Computed values

r2SCAN predicts that orthorhombic CaSiN₂ has a cell parameter along the b axis of 10.186 Å and a lattice parameter c of 14.775 Å. In the lab, it shows a = 5.123, b = 10.207, c = 14.823 Å (150 K, X-ray diffraction, on the paper's own axes).

PBE gives Li₂WO₃(TeO₃) [P2₁/c, No. 14] a cell parameter along the b axis of 13.284 Å, a lattice parameter c of 8.609 Å and a β angle of 125.00 deg.

r2SCAN gives Y₂Mo₄O₁₅ [P2₁/c, No. 14] a cell parameter along the b axis of 9.606 Å, a lattice parameter c of 10.592 Å and a β angle of 105.28 deg. As measured, Y2Mo4O15 (P21/c) has a = 6.811, b = 9.583, c = 10.512 Å (monoclinic, single crystal, 293 K, single-crystal X-ray diffraction, on the paper's own axes).

r2SCAN predicts that FeB-type LaSi [Pnma, No. 62] has a cell parameter along the b axis of 4.025 Å and a lattice parameter c of 6.078 Å. Experiment gives it a = 8.38, b = 3.99, c = 6.02 Å (diffraction, on the paper's own axes).

PBE gives SrB₄O₇ [Pmn2₁, No. 31] a cell parameter along the b axis of 4.469 Å and a lattice parameter c of 4.278 Å. Experiment gives it a = 10.711, b = 4.427, c = 4.235 Å (diffraction, on the paper's own axes).

PBE predicts that WAl₄ [Cm, No. 8] has a cell parameter along the b axis of 17.821 Å, a lattice parameter c of 5.243 Å and a β angle of 99.98 deg.

PBE predicts that 2-MnP₄ [P1̄, No. 2] has a cell parameter along the b axis of 5.836 Å, a lattice parameter c of 5.868 Å, an interaxial angle alpha of 107.31 deg, a β angle of 115.84 deg and a unit cell angle ∠(a, b) of 93.76 deg. In experiments on it, a = 5.861, b = 5.104, c = 5.836 Å (diffraction, on the paper's own axes).

PBE gives Ba₆SbB₃S₁₂ [P2₁/c, No. 14] a cell parameter along the b axis of 21.258 Å.